Ir (at p = 5 GPa) was studied in rev-vdW-DF2, where its volume equals 14.2 Å3/atom. In the lab, Ir (Fm-3m) at ambient pressure shows a volume of 14.15 Å³/atom (diffraction).

Within LDA, LaYSn6 (Fm-3m) is found to have a volume of 25.0 Å3/atom.

ZnSe (No. 194) was studied in GGA-PBE, where its volume equals 19.6 Å3/atom. Experimentally, ZnSe (F-43m) has a volume of 22.55 Å³/atom (diffraction).

Within Stillinger-Weber (force field), zinc-blende CdS is found to have a volume of 24.8 Å3/atom. In the lab, CdS (F-43m) shows a volume of 24.81 Å³/atom (diffraction).

Ru3Pt (No. 187) was studied in GGA-PBEsol, where its volume equals 13.8 Å3/atom.

B2 LuAu (Pm-3m) was studied in GGA-PBE, where its volume equals 21.6 Å3/atom. Measurements on it find a volume of 21.35 Å³/atom (diffraction).

hcp Y (No. 194) (+0.75% equibiaxial strain in (11-20)) was studied in r²SCAN, where its volume equals 33.8 Å3/atom. Experiment gives unstrained Y (P63/mmc) a volume of 33.18 Å³/atom (diffraction).

Within PET-OMAD-S (machine-learned potential), LiCu (No. 123) is found to have a volume of 12.3 Å3/atom.

Within GGA-PBEsol, vacancy-ordered double perovskite Cs2TiCl6 (-0.8% equibiaxial strain in (001)) is found to have a volume of 29.0 Å3/atom. Measurements on unstrained Cs2TiCl6 (Fm-3m) find a volume of 29.64 Å³/atom (diffraction).

layered LiCoO2 (+1.2% equibiaxial strain in (0001)) was studied in PET-OMat-S (machine-learned potential), where its volume equals 8.3 Å3/atom. Experimentally, unstrained LiCoO2 (R-3m) has a volume of 8.06 Å³/atom (diffraction).

ordered Ta0.5Nb0.5W (No. 47) was studied in PET-OMAD-S (machine-learned potential), where its volume equals 16.5 Å3/atom.

MoAl2 (No. 191) was studied in MACE-MPA-0 (machine-learned potential), where its volume equals 15.0 Å3/atom.

L12 TiAl3 (Pm-3m) was studied in EAM (force field), where its volume equals 16.6 Å3/atom.

Y2C (R-3m) was studied in GGA-PBEsol, where its volume equals 22.3 Å3/atom. In experiments on it, the volume is 22.71 Å³/atom (diffraction).

ordered Si0.125Ge0.875 (No. 215) was studied in PET-OMAD-S (machine-learned potential), where its volume equals 22.4 Å3/atom.

Pb2SnS3 (I4/mmm) was studied in r²SCAN, where its volume equals 26.0 Å3/atom.

LiBO2 (I-42d) (+0.75% biaxial strain in the (001) plane) was studied in GGA-PBEsol, where its volume equals 7.2 Å3/atom. In experiments on unstrained LiBO2 (P21/c), the volume is 9.26 Å³/atom (diffraction).

NaTlO2 (No. 166) (at p = 3 GPa) was studied in PET-OMAD-S (machine-learned potential), where its volume equals 13.0 Å3/atom.

Within MACE-MPA-0 (machine-learned potential), MoRu2Al (Fm-3m) is found to have a volume of 14.3 Å3/atom.

fluorite-type PtSn2 was studied in GGA-PBEsol, where its volume equals 22.4 Å3/atom. As measured, it has a volume of 22.25 Å³/atom (diffraction).

Within GGA-PBEsol, rutile-type OsO2 (at p = 10 GPa) is found to have a volume of 10.2 Å3/atom. When OsO2 (P42/mnm) at ambient pressure is measured, the volume is 10.75 Å³/atom (diffraction).

Li3As (Fm-3m) was studied in rev-vdW-DF2, where its volume equals 14.4 Å3/atom. In experiments on Li3As (P63/mmc), the volume is 16.27 Å³/atom (diffraction).

Within PBE+D4, CdZn2SSe2 (No. 119) is found to have a volume of 23.6 Å3/atom.

Within GGA-PBE, wurtzite SiC (+1.5% equibiaxial strain in (10-10)) is found to have a volume of 10.8 Å3/atom. Measurements on unstrained SiC (P63mc) find a volume of 10.34 Å³/atom (diffraction).

Within PBE+D4, zinc-blende AlAs (F-43m) (-2.4% biaxial strain in the (110) plane) is found to have a volume of 22.0 Å3/atom. Measurements on unstrained AlAs (F-43m) find a volume of 22.67 Å³/atom (diffraction).

Within PET-OMAD-S (machine-learned potential), ordered Cs0.25K0.75Cl (No. 221) is found to have a volume of 33.9 Å3/atom.

MoSiC2 (No. 160) was studied in GGA-PBEsol, where its volume equals 11.5 Å3/atom.

Within LDA, CsCl-type SiRu (Pm-3m) is found to have a volume of 12.2 Å3/atom.

Ga2AlAs3 (I-4m2) (+2.25% uniaxial strain along [100]) was studied in r²SCAN, where its volume equals 23.1 Å3/atom.

Sc2AlN3 (I4/mmm) was studied in SevenNet-l3i5+D3(BJ) (machine-learned potential), where its volume equals 10.4 Å3/atom.

Within PET-MAD-S 1.6 (machine-learned potential), fcc Ca is found to have a volume of 43.1 Å3/atom. As measured, it has a volume of 43.34 Å³/atom (diffraction).

antifluorite Rb2Te was studied in GGA-PBEsol, where its volume equals 50.1 Å3/atom.